With DD-RSH-CAM, we obtain for Mg2ZnO3 [P21/m] a computed band gap E$_g$ of 6.74 eV.

With PBEsol+D3(BJ), we obtain for AlBP$_2$ [No. 156] (under 5 GPa) (remark: doubtful: the gap is so narrow that the bands may be crossed or inverted) a computed band gap E$_g$ of 0.02 eV.

With r2SCANh, we obtain for In$_2$Si$_2$O$_7$ [No. 12] (uniaxial strain ε = -1.6% along [010]) (remark: doubtful: the step to a band edge, which was taken from another method's bands, may not hold here) a computed band gap E$_g$ of 4.62 eV.

Calculations on ordered Mg$_{0.5}$Zn$_{0.5}$O [No. 115] (under 4.5 GPa) with GW (G0W0 from r2SCAN) yield a computed band gap E$_g$ of 4.27 eV. Experimentally, Mg0.5Zn0.5O (alloy, P63mc) has a band gap of 4.5 eV (film).

Calculations on PbBi$_2$S$_4$ [No. 166] with sX-LDA yield a computed band gap E$_g$ of 1.02 eV.

With HSE, we obtain for Sr$_3$ZnN$_2$O [No. 123] (using the Ba$_3$ZnN$_2$O cell parameters) a computed band gap E$_g$ of 1.29 eV.

With r²SCAN, we obtain for AuRhIn$_2$ [No. 123] a computed band gap E$_g$ of 0.00 eV.

With evGW0@r2SCAN, we obtain for Pb$_3$Hg$_2$Se$_3$Te$_2$ [No. 8] (using the Cd$_3$Hg$_2$Se$_3$Te$_2$ cell parameters) a computed band gap E$_g$ of 0.89 eV.

Calculations on K$_2$PtF$_4$Cl$_2$ [No. 139] with DD-RSH-CAM yield a computed band gap E$_g$ of 6.02 eV.

With mBEEF, we obtain for Cs$_2$SCl$_6$ [No. 225] a computed band gap E$_g$ of 2.63 eV.

Calculations on ordered Cd$_{0.5}$Mg$_{0.5}$S$_{0.25}$Te$_{0.75}$ [No. 156] with SCAN yield a computed band gap E$_g$ of 1.52 eV.

Calculations on NaLiSe [No. 131] with HSE yield a computed band gap E$_g$ of 3.48 eV.

With RS-DDH, we obtain for RbYS$_2$ [No. 164] (using the RbScS$_2$ cell parameters) a computed band gap E$_g$ of 3.34 eV. In experiments on RbYS2 (R-3m), the band gap is 4.04 eV (doped, band edge in photoluminescence excitation).

Calculations on CaInFeF$_6$ [No. 149] with HSE yield a computed band gap E$_g$ of 3.17 eV.

Calculations on Y2Sc [Cmcm] (on the lattice of La2Sc) with rev-vdW-DF2 yield a computed band gap E$_g$ of 0.00 eV.

Calculations on Nb4N4SO3 [P1] with DFT-LDA yield a computed band gap E$_g$ of 0.83 eV.

With GGA-PBEsol, we obtain for Nb$_6$TiPt [No. 200] a computed band gap E$_g$ of 0.00 eV.

Calculations on Ti4Pt4PbSi3 [I-42m] with r2SCAN50 yield a computed band gap E$_g$ of 3.37 eV.

Calculations on TaAlRu$_4$ [No. 216] with r2SCAN+rVV10 yield a computed band gap E$_g$ of 0.00 eV.

Calculations on rhombohedral Se [No. 148] (under 4 GPa) with HSE06+D3 yield a computed band gap E$_g$ of 1.86 eV. In the lab, Se (rhombohedral (Se6 rings), R-3) at ambient pressure shows a band gap of 1.9 eV.

Calculations on KTaF$_6$ [No. 132] (using the AgTaF$_6$ cell parameters) with GW (G0W0 from HSE06) yield a computed band gap E$_g$ of 11.49 eV.

With GGA-PBEsol, we obtain for beta-NaS [No. 194] ((0001) biaxial strain, ε = +3%) a computed band gap E$_g$ of 1.35 eV.

Calculations on Ca2MgS3 [Immm] with r2SCANh yield a computed band gap E$_g$ of 3.64 eV.

With GGA-PBEsol, we obtain for Na3LiCu4S4 [C2/m] a computed band gap E$_g$ of 0.42 eV.